Computed values

Calculations on VSnS4 [P2/m] ((100)-plane biaxial strain: -1.5%) with PBE+D3(BJ) (remark: not the ground state) yield a cell volume per atom of 19.2 A^3/atom.

Calculations on Ta4NbC5 [R-3m] ([0001] axis strained uniaxially by -2%) with AM05 yield a cell volume per atom of 10.8 A^3/atom.

With DFT-PBE, we obtain for LaPb3 [Pm-3m] a cell volume per atom of 31.2 A^3/atom. Experimentally, it has a volume of 29.52 Å³/atom (diffraction).

Calculations on Ag3In3BiSb [Pmm2] with DFT-PBEsol yield a cell volume per atom of 23.5 A^3/atom.

Calculations on Pd3PtGe2Si2 [Pm] ([100] axis strained uniaxially by -0.5%) with SevenNet-0 (machine-learned potential) yield a cell volume per atom of 15.9 A^3/atom.

Calculations on RuNiCu [P3m1] with SevenNet-0 (machine-learned potential) yield a cell volume per atom of 12.3 A^3/atom.

With DFT-PBEsol, we obtain for TaCd3 [Pm-3m] (-1% biaxial strain in the (001) plane) a cell volume per atom of 18.5 A^3/atom.

Calculations on CrSnF6 [R-3] with DFT-PBE yield a cell volume per atom of 15.9 A^3/atom.

Calculations on Ge3C5 [P-43m] with SevenNet-0 (machine-learned potential) yield a cell volume per atom of 10.2 A^3/atom.

Calculations on Ba2YBiO6 [P4/mmm] (ordering with P4/mmm symmetry, 33% of pairs unlike) with DFT-PBEsol yield a cell volume per atom of 15.9 A^3/atom. When Ba2YBiO6 (Fm-3m) is measured, the volume is 15.73 Å³/atom (diffraction).

Calculations on In3AlN4 [R3m] ((0001)-plane biaxial strain: -0.8%) with GFN1-xTB (tight binding) yield a cell volume per atom of 15.9 A^3/atom.

Calculations on Zr2MoRh3 [R-3m] ((0001)-plane biaxial strain: -3%) with PET-OMat-S (machine-learned potential) yield a cell volume per atom of 16.4 A^3/atom.